When Mn3GaC (cubic perovskite, Pm-3m) is measured, the saturation moment per atom is 0.852 μB (ferromagnetic cubic phase). Calculations on antiperovskite Mn3GaC (Pm-3m, no. 221) (magnetic ordering: ferromagnetic) with MS2 yield a net magnetic moment μ of 0.57 Bohr magnetons per atom.
With PBEsol, we obtain for Cr2ZrCN2 (I4mm, no. 107) a net magnetic moment μ of 0.58 Bohr magnetons per atom.
With PW91+U, we obtain for La2CoZrO6 (P4/mmm) a net magnetic moment μ of 0.30 Bohr magnetons per atom.
Calculations on MnCoB8 (P2/m) with PBEsol yield a net magnetic moment μ of 0.08 Bohr magnetons per atom.
In the lab, FeCoPtNi (alloy, Fm-3m) shows a saturation moment per atom of 1.452 μB (50 K, isothermal magnetization). With r²SCAN, we obtain for FeCoPtNi (Pmmm) a net magnetic moment μ of 1.48 Bohr magnetons per atom.
Calculations on Sb2RuFeO6 (C2/m) (at 5 GPa) with PBE (remark: doubtful) yield a net magnetic moment μ of 0.48 Bohr magnetons per atom.
With LDA+U, we obtain for Ba2FeNbO6 (P4/mmm) (+3% biaxial strain in the (001) plane, other dimensions held) (remark: not the ground state) a net magnetic moment μ of 0.50 Bohr magnetons per atom.
With rev-vdW-DF2+U, we obtain for Pr2CoTiO6 (Fm-3m, no. 225) a net magnetic moment μ of 0.49 Bohr magnetons per atom.
With PW91, we obtain for MnFeNi6 (P4/mmm) a net magnetic moment μ of 1.25 Bohr magnetons per atom.
Calculations on SbFeO3 (R3m, no. 160) (+1.5% axial strain along [0001] at fixed cross-section) with r²SCAN yield a net magnetic moment μ of 0.00 Bohr magnetons per atom.
With rSCAN, we obtain for HgMnSeTe (R-3m) a net magnetic moment μ of 0.75 Bohr magnetons per atom.
With PBEsol, we obtain for CoAg2Al (P3m1, no. 156) (under 5 GPa) (remark: doubtful) a net magnetic moment μ of 0.24 Bohr magnetons per atom.
With r²SCAN, we obtain for Co9Cu5 (P3m1, no. 156) a net magnetic moment μ of 1.13 Bohr magnetons per atom.
With PBE+D3(BJ), we obtain for Hf2VS6 (P-3m1, no. 164) a net magnetic moment μ of 0.11 Bohr magnetons per atom.
With RPBE, we obtain for BiVSi2S2 (P4mm, no. 99) a net magnetic moment μ of 0.19 Bohr magnetons per atom.
Calculations on double perovskite Ba2CoMoO6 (under 10 GPa) with vdW-DF2 yield a net magnetic moment μ of 0.30 Bohr magnetons per atom.
With PBEsol, we obtain for YbMn2SbBi (P3m1, no. 156) (+1.6% axial strain along [0001] at fixed cross-section) (remark: 4f moments left out) a net magnetic moment μ of 0.00 Bohr magnetons per atom.
Calculations on HfTiV2O8 (P2, no. 3) (+0.8% isotropic strain within the (001) plane) with PBE yield a net magnetic moment μ of 0.17 Bohr magnetons per atom.
Calculations on Fe2AsCl (P-6m2, no. 187) with PBEsol yield a net magnetic moment μ of 0.92 Bohr magnetons per atom.
With PBEsol, we obtain for Ru5Cu3 (Im-3m, no. 229) a net magnetic moment μ of 0.36 Bohr magnetons per atom.
With r²SCAN, we obtain for Na4TlVO4 (Pmmn, no. 59) a net magnetic moment μ of 0.20 Bohr magnetons per atom.
Calculations on Mn3Ni3SbP2 (P-6) with LDA yield a net magnetic moment μ of 0.74 Bohr magnetons per atom.
Calculations on WMoZn12 (R-3m, no. 166) (ε_biax = -4.5% in the (0001) plane, all other strains zero) with PW91 yield a net magnetic moment μ of 0.03 Bohr magnetons per atom.
With PBE, we obtain for Y3Co6Ga2 (Im-3m, no. 229) a net magnetic moment μ of 0.43 Bohr magnetons per atom.
With PBEsol, we obtain for VNiI2F (C2/m) a net magnetic moment μ of 0.00 Bohr magnetons per atom.
With PBEsol, we obtain for cubic CsMnF3 (Pm-3m) (on the lattice of CsCdF3) a net magnetic moment μ of 1.00 Bohr magnetons per atom.
Calculations on a free-standing 2D crystal of CrNbS4 with LDA yield a net magnetic moment μ of 0.06 Bohr magnetons per atom.
With r²SCAN, we obtain for BaMnAsBi (I4/mmm, no. 139) a net magnetic moment μ of 0.00 Bohr magnetons per atom.
With PBEsol, we obtain for La2FeAlO6 (P4/mmm, no. 123) (under 8 GPa) (remark: doubtful) a net magnetic moment μ of 0.24 Bohr magnetons per atom.
Calculations on Co2Ge (Pnma) with PBEsol yield a net magnetic moment μ of 0.24 Bohr magnetons per atom.
Calculations on RbCrGeO4 (P6_3, no. 173) with PBE+U yield a net magnetic moment μ of 0.00 Bohr magnetons per atom.
With PBEsol, we obtain for CuCo7 (P4/mmm, no. 123) (-1.5% isotropic strain within the (001) plane) a net magnetic moment μ of 1.41 Bohr magnetons per atom.